{"formula": "Ag2CdGeS4", "sg": "I-4", "case": "+2.25% biaxial strain in the (001) plane, other dimensions held", "xc": "DD-RSH-CAM", "calculated smallest direct gap [eV]": 2.398, "lab value": "unstrained Ag2CdGeS4 (Pna21): band gap 2.32 eV (UV/vis/NIR diffuse reflectance)"}
{"formula": "SrTiSi2O7", "sg": "Cmcm", "case": "+1.5% uniaxial strain along [001]", "xc": "GW (G₀W₀@HSE06)", "calculated smallest direct gap [eV]": 7.431}
{"formula": "LiSc2TaO6", "sg": "R3", "case": "+2.25% biaxial strain in the (0001) plane", "xc": "GW (G₀W₀@PBEsol)", "calculated smallest direct gap [eV]": 6.177}
{"formula": "bismuthinite (bismuth trisulfide)", "case": "+1.5% (100) biaxial strain, out-of-plane dimension fixed", "xc": "r2SCAN+D3(BJ)-ATM", "calculated smallest direct gap [eV]": 1.722, "lab value": "Bi2S3 (Pnma): smallest direct gap 1.7 eV (electrodeposited film)"}
{"formula": "α-bismuth(III) telluride", "case": "-1.2% strain applied along the [1-100] axis", "xc": "HSE06+D3", "calculated smallest direct gap [eV]": 0.903, "energy relative to the unstrained cell [meV/atom]": 0.267, "uniaxial stress, positive in tension [GPa]": -0.581, "lab value": "unstrained Bi2Te3 (R-3m): smallest direct gap 0.18 eV"}
{"formula": "BePbS2", "sg": "Pmc21, #26", "xc": "PBEsol+U", "calculated smallest direct gap [eV]": 1.395}
{"formula": "Ge3N4", "sg": "P31c", "xc": "HSEsol", "calculated smallest direct gap [eV]": 3.829}
{"formula": "K2HfI6", "sg": "R-3, #148", "xc": "HSE06+D3", "calculated smallest direct gap [eV]": 3.276}
{"formula": "FePTe", "sg": "P21/c, #14", "xc": "B1WC", "calculated smallest direct gap [eV]": 1.932}
{"formula": "In4AlP5", "sg": "R3m, #160", "xc": "GW (G₀W₀@r2SCAN)", "calculated smallest direct gap [eV]": 1.746, "lab value": "Al0.2In0.8P (P63mc): band gap 1.8 eV (nanostructure, 300 K, broad cathodoluminescence peak assigned to the shell)"}
{"formula": "Mg3ZnO4", "sg": "Pmm2, #25", "case": "+3% (001) biaxial strain, out-of-plane dimension fixed", "xc": "DFT-LDA", "calculated smallest direct gap [eV]": 2.514}
{"formula": "Li2TlPO4", "sg": "I-42m, #121", "case": "-1.5% strain applied along the [100] axis", "xc": "HSE06 hybrid DFT", "calculated smallest direct gap [eV]": 4.484, "energy relative to the unstrained cell [meV/atom]": 0.217, "uniaxial stress, positive in tension [GPa]": -0.395}